First-principles data

HgTe (space group F-43m), -1.6% uniaxial strain along [110] | DFT-LDA | V/N: 33.8 Å3/atom; vs measured: unstrained HgTe (F-43m): volume = 34.01 Å³/atom (diffraction)
Ti₆BSi₂ (space group P6̄2m) | r2SCAN meta-GGA | V/N: 14.6 Å3/atom; vs measured: volume = 14.86 Å³/atom (diffraction)
ordered Hf₀.₇₅Ti₀.₂₅S₂ (space group P4̄m2) | MACE-MPA-0 (machine-learned potential) | V/N: 19.9 Å3/atom
GaSi₃ (space group Fm3̄m) | r2SCAN meta-GGA | V/N: 15.2 Å3/atom
NbWSn₂S₈ (space group Pmm2) | PBE+D3(BJ) | V/N: 20.6 Å3/atom
Si (space group Pm3̄m) | DFT (PBEsol) | V/N: 15.9 Å3/atom; vs measured: Si (Fd-3m): volume = 20.02 Å³/atom (diffraction)
Ge (space group Ia-3), -3% biaxial strain in the (111) plane | PET-OMat-S (machine-learned potential) | V/N: 20.9 Å3/atom; vs measured: unstrained Ge (Fd-3m): volume = 22.63 Å³/atom (298 K, diffraction)
ordered Ta₀.₂₅Nb₀.₇₅Sb (space group Pmm2) | DFT (PBE) | V/N: 21.4 Å3/atom